Computed values

With r²SCAN+rVV10, we obtain for PdAgSbSe3 (space group P212121) a band-gap shift per unit pressure of -40.6 meV/GPa, a calculated hydrostatic deformation potential of the gap (dE_g/dlnV) of 1.46 eV, a calculated slope of the minimum direct gap vs. ln(V/V_0) of 1.73 eV and an incompressibility K of 35.9 GPa. With r²SCAN+U, we obtain for Ni3K4O6 (space group P1) a band-gap shift per unit pressure of -15.6 meV/GPa, a calculated hydrostatic deformation potential of the gap (dE_g/dlnV) of 0.64 eV, a calculated slope of the minimum direct gap vs. ln(V/V_0) of 0.56 eV, a relative change in magnetic moment per unit volumetric strain, (dM/M)/(dV/V) of 0.27 and an incompressibility K of 40.9 GPa. With r²SCAN+U, we obtain for CrCa2F8 (space group P-1) a band-gap shift per unit pressure of -5.2 meV/GPa, a calculated hydrostatic deformation potential of the gap (dE_g/dlnV) of 0.38 eV, a calculated slope of the minimum direct gap vs. ln(V/V_0) of 0.33 eV, a relative change in magnetic moment per unit volumetric strain, (dM/M)/(dV/V) of 0.06 and an incompressibility K of 73.1 GPa. With r²SCAN+rVV10, we obtain for ZnHoCsSe3 (space group Cmcm) (remark: 4f levels left out) a band-gap shift per unit pressure of -71.5 meV/GPa, a calculated hydrostatic deformation potential of the gap (dE_g/dlnV) of 2.03 eV, a calculated slope of the minimum direct gap vs. ln(V/V_0) of 0.27 eV and an incompressibility K of 28.4 GPa. Calculations on GaSb (space group P42/mnm) with r²SCAN+rVV10 yield a band-gap shift per unit pressure of 10.4 meV/GPa, a calculated hydrostatic deformation potential of the gap (dE_g/dlnV) of -0.53 eV, a calculated slope of the minimum direct gap vs. ln(V/V_0) of -7.48 eV and an incompressibility K of 50.9 GPa. As measured, GaSb (F-43m) has a pressure slope of the gap of 140 meV/GPa (direct). As measured, GaSb (zincblende, F-43m) has a bulk modulus of 56 GPa. Calculations on NbTiO4 (space group Cm) with r²SCAN+U yield a band-gap shift per unit pressure of -5.1 meV/GPa, a calculated hydrostatic deformation potential of the gap (dE_g/dlnV) of 1.10 eV, a calculated slope of the minimum direct gap vs. ln(V/V_0) of 0.63 eV, a relative change in magnetic moment per unit volumetric strain, (dM/M)/(dV/V) of 0.27 and an incompressibility K of 216 GPa. With r²SCAN, we obtain for LaCaSrSbO6 (space group P-1) a band-gap shift per unit pressure of 30.2 meV/GPa, a calculated hydrostatic deformation potential of the gap (dE_g/dlnV) of -3.95 eV, a calculated slope of the minimum direct gap vs. ln(V/V_0) of -5.28 eV and an incompressibility K of 131 GPa. With r²SCAN+rVV10, we obtain for InBr3 (space group C2/m) a band-gap shift per unit pressure of -47.7 meV/GPa, a calculated hydrostatic deformation potential of the gap (dE_g/dlnV) of 0.73 eV, a calculated slope of the minimum direct gap vs. ln(V/V_0) of 1.15 eV and an incompressibility K of 15.2 GPa. With r²SCAN+rVV10, we obtain for Zn4CdTe5 (space group P3m1) a band-gap shift per unit pressure of 65.6 meV/GPa, a calculated hydrostatic deformation potential of the gap (dE_g/dlnV) of -3.23 eV, a calculated slope of the minimum direct gap vs. ln(V/V_0) of -3.23 eV and an incompressibility K of 49.3 GPa. Calculations on BiSe2 (space group C2/m) with r²SCAN+rVV10 yield a band-gap shift per unit pressure of -82.1 meV/GPa, a calculated hydrostatic deformation potential of the gap (dE_g/dlnV) of 2.35 eV, a calculated slope of the minimum direct gap vs. ln(V/V_0) of 3.31 eV and an incompressibility K of 28.7 GPa. With r²SCAN, we obtain for V2CaO6 (space group Pmn21) a band-gap shift per unit pressure of -52.0 meV/GPa, a calculated hydrostatic deformation potential of the gap (dE_g/dlnV) of 1.56 eV, a calculated slope of the minimum direct gap vs. ln(V/V_0) of -0.05 eV and an incompressibility K of 30.0 GPa. Measurements on V2CaO6 (C2/m) find a bulk modulus of 49.1 GPa (powder, high-pressure synchrotron X-ray diffraction). Calculations on HfCs4Se4 (space group I-42m) with r²SCAN+rVV10 yield a band-gap shift per unit pressure of -35.8 meV/GPa, a calculated hydrostatic deformation potential of the gap (dE_g/dlnV) of 0.63 eV, a calculated slope of the minimum direct gap vs. ln(V/V_0) of 0.63 eV and an incompressibility K of 17.5 GPa. With r²SCAN, we obtain for CuAg3Se2 (space group I4132) a band-gap shift per unit pressure of -2.3 meV/GPa, a calculated hydrostatic deformation potential of the gap (dE_g/dlnV) of 0.11 eV, a calculated slope of the minimum direct gap vs. ln(V/V_0) of 0.11 eV and an incompressibility K of 49.3 GPa. Calculations on CrTi3P6O24 (space group R3) with r²SCAN yield a band-gap shift per unit pressure of 26.2 meV/GPa, a calculated hydrostatic deformation potential of the gap (dE_g/dlnV) of -1.43 eV, a calculated slope of the minimum direct gap vs. ln(V/V_0) of -1.41 eV and an incompressibility K of 54.7 GPa. Calculations on In4Se3S (space group P63mc) with r²SCAN+rVV10 yield a band-gap shift per unit pressure of -25.2 meV/GPa, a calculated hydrostatic deformation potential of the gap (dE_g/dlnV) of 0.66 eV, a calculated slope of the minimum direct gap vs. ln(V/V_0) of 0.66 eV and an incompressibility K of 26.3 GPa. Calculations on CaLiBO3 (space group Pbca) with r²SCAN yield a band-gap shift per unit pressure of 78.8 meV/GPa, a calculated hydrostatic deformation potential of the gap (dE_g/dlnV) of -7.11 eV, a calculated slope of the minimum direct gap vs. ln(V/V_0) of -7.11 eV and an incompressibility K of 90.2 GPa. Calculations on Pm2O3 (space group C2/m) with r²SCAN (remark: 4f levels left out) yield a band-gap shift per unit pressure of 17.9 meV/GPa, a calculated hydrostatic deformation potential of the gap (dE_g/dlnV) of -2.38 eV and an incompressibility K of 133 GPa. Calculations on C14H20CuN4O12Zn (space group P-1) with r²SCAN+rVV10 yield a band-gap shift per unit pressure of -172 meV/GPa, a calculated hydrostatic deformation potential of the gap (dE_g/dlnV) of 3.68 eV, a calculated slope of the minimum direct gap vs. ln(V/V_0) of 3.65 eV and an incompressibility K of 21.4 GPa. Calculations on pyrite-type SnO2 (space group Pa-3) with r²SCAN yield a band-gap shift per unit pressure of 49.4 meV/GPa, a calculated hydrostatic deformation potential of the gap (dE_g/dlnV) of -11.3 eV, a calculated slope of the minimum direct gap vs. ln(V/V_0) of -11.7 eV and an incompressibility K of 230 GPa. In the lab, it shows a bulk modulus of 246 GPa (powder, multi-anvil X-ray diffraction). Calculations on Be2MgP2 (space group P-3m1) with r²SCAN yield a band-gap shift per unit pressure of -15.4 meV/GPa, a calculated hydrostatic deformation potential of the gap (dE_g/dlnV) of 1.44 eV, a calculated slope of the minimum direct gap vs. ln(V/V_0) of -0.27 eV and an incompressibility K of 93.7 GPa. Calculations on MnLaBaTe4 (space group P21/m) with r²SCAN+rVV10 yield a band-gap shift per unit pressure of -20.0 meV/GPa, a calculated hydrostatic deformation potential of the gap (dE_g/dlnV) of 0.70 eV, a calculated slope of the minimum direct gap vs. ln(V/V_0) of 0.78 eV, a relative change in magnetic moment per unit volumetric strain, (dM/M)/(dV/V) of 0.14 and an incompressibility K of 35.2 GPa. With r²SCAN+rVV10, we obtain for InScMnTe3 (space group Cmcm) a band-gap shift per unit pressure of -105 meV/GPa, a calculated hydrostatic deformation potential of the gap (dE_g/dlnV) of 2.98 eV, a calculated slope of the minimum direct gap vs. ln(V/V_0) of 2.46 eV, a relative change in magnetic moment per unit volumetric strain, (dM/M)/(dV/V) of 0.10 and an incompressibility K of 28.4 GPa. Calculations on Bi2PdCs2 (space group Cmcm) with r²SCAN+rVV10 yield a band-gap shift per unit pressure of -1.6 meV/GPa, a calculated hydrostatic deformation potential of the gap (dE_g/dlnV) of 0.03 eV and an incompressibility K of 16.4 GPa. With r²SCAN+rVV10, we obtain for Cs2KSmCl6 (space group Fm-3m) (remark: 4f levels left out) a band-gap shift per unit pressure of 4.2 meV/GPa, a calculated hydrostatic deformation potential of the gap (dE_g/dlnV) of -0.09 eV, a calculated slope of the minimum direct gap vs. ln(V/V_0) of -0.09 eV and an incompressibility K of 20.5 GPa.